DFT results

Calculations on CuIn4 in I4/mmm (-1.5% uniaxial strain along [100]) with PET-OMAD-S (machine-learned potential) yield a ΔE vs. the undeformed cell of 0.374 meV atom⁻¹ and a uniaxial normal stress (compression negative) of -0.405 GPa.

Calculations on Ni$_4$CoFe$_5$ in C2/m (applied [010]–[001] shear of +6.75%) with EAM (force field) yield a ΔE vs. the undeformed cell of 17.34 meV atom⁻¹ and a shear stress of 7.227 GPa.

With rev-vdW-DF2, we obtain for Al$_4$P$_3$ in R$\bar{3}$m a heat of formation of -0.33 eV/atom.

Calculations on ZrPtS4 in P2/m (+3% uniaxial strain along [001]) with PBE0@PBE yield a calculated smallest valence-to-conduction band gap at the same k-point of 2.219 eV.

Calculations on Au$_3$NaSe$_2$ in P$\bar{3}$m1 with PBEsol+D3(BJ) (remark: without LO-TO splitting) yield a highest optical phonon frequency at Γ of 254 cm⁻¹.

Calculations on rhombohedral BaTiO3 in R3m with r2SCAN meta-GGA yield a calculated smallest valence-to-conduction band gap at the same k-point of 3.442 eV. In experiments on BaTiO3 (tetragonal, P4mm), the smallest direct gap is 3.13 eV (single crystal, 298 K, from k^2 extrapolation, optical absorption edge).

With DFT (PBE), we obtain for Cr$_3$B$_4$ in Immm (+2% biaxial strain parallel to (001)) an average volume per atom of 8.2 A^3/atom. When unstrained Cr3B4 (Immm) is measured, the volume is 8.20 Å³/atom (diffraction).

With MACE-MPA-0 (machine-learned potential), we obtain for Zn2SbTaAs4 in Pmm2 a heat of formation of 0.00 eV/atom.

With PBE+D3, we obtain for Sn$_2$Li$_2$C$_3$ in R3m ((0001) biaxial strain, ε$_∥$ = +1.6%, ε$_⊥$ = 0) a calculated band gap of 0.00 eV.

With DFT (PBEsol), we obtain for TiNbRu4Al2 in P4/mmm (-2% biaxial strain in the (001) plane) a calculated band gap of 0.00 eV.

With HSE06@PBE, we obtain for Mo$_2$W$_2$SeTe$_7$ in P3m1 (-2% biaxial strain parallel to (0001)) a calculated smallest valence-to-conduction band gap at the same k-point of 1.386 eV.

Calculations on Re$_2$W in Fmmm with PET-OMat-S (machine-learned potential) yield a heat of formation of 0.20 eV/atom.

Calculations on LiGa$_3$ in Pm$\bar{3}$m (-2.4% biaxial strain parallel to (111)) with DFT (PBEsol) (remark: without LO-TO splitting) yield a highest optical phonon frequency at Γ of 348 cm⁻¹.

Calculations on Li6InAuS4 in R-3 with PET-OMAD-S (machine-learned potential) yield a Hill shear modulus of 5.60 GPa, an E$_{Hill}$ of 15.75 GPa, an elastic stiffness constant C$_{11}$ of 37.40 GPa, an elastic stiffness constant C$_{12}$ of 25.99 GPa, an elastic stiffness constant C$_{13}$ of 16.21 GPa and an elastic stiffness constant C$_{33}$ of 65.92 GPa.

Calculations on Nb$_5$TaC$_6$ in P$\bar{6}$m2 (same cell size and shape as TaNb$_5$N$_6$) with DFT (PBEsol) yield a density of states within about 0.4 eV of the Fermi energy of 0.698 states/eV per atom.

Calculations on B$_3$NP$_2$ in Imm2 (+1% biaxial strain parallel to (100)) with DFT (PBEsol) (remark: doubtful) yield an average electron effective mass of 0.39 m_0.

With DFT (PBEsol), we obtain for WNbO$_4$ in I$\bar{4}$m2 a heat of formation of -2.24 eV/atom.

With SCAN, we obtain for ZnSn$_2$Te$_3$ in P$\bar{3}$m1 (remark: doubtful: it includes the strain energy of another functional's geometry) a heat of formation of -0.17 eV/atom.

Calculations on ReW in Cmmm (+2% biaxial strain parallel to (100)) with SevenNet-l3i5 (machine-learned potential) yield an average volume per atom of 15.8 A^3/atom.

With HSEsol, we obtain for wurtzite SiGe in P63mc a calculated band gap of 0.95 eV. Experimentally, Si0.5Ge0.5 (alloy, amorphous) has an optical gap of 1.45 eV (film, hydrogenated a-Si,Ge:H, about 50 at.% Ge, glow discharge, Tauc plot).

With r2SCAN meta-GGA, we obtain for hcp Ni a net magnetization of 0.74 μB per atom. Experiment gives Ni (fcc, Fm-3m) a saturation moment per atom of 0.6 μB.

With MACE-MPA-0 (machine-learned potential), we obtain for Y$_2$Sc$_3$N$_5$ in C2/m an average volume per atom of 12.9 A^3/atom.

Calculations on Ga$_3$InTe$_2$Se$_2$ in P3m1 with SevenNet-0+D3(BJ) (machine-learned potential) yield a heat of formation of -0.41 eV/atom.

Calculations on Nb$_4$TiC$_2$N$_3$ in R$\bar{3}$m (under 2.5 GPa) with PET-OMAD-S (machine-learned potential) yield an average volume per atom of 10.4 A^3/atom.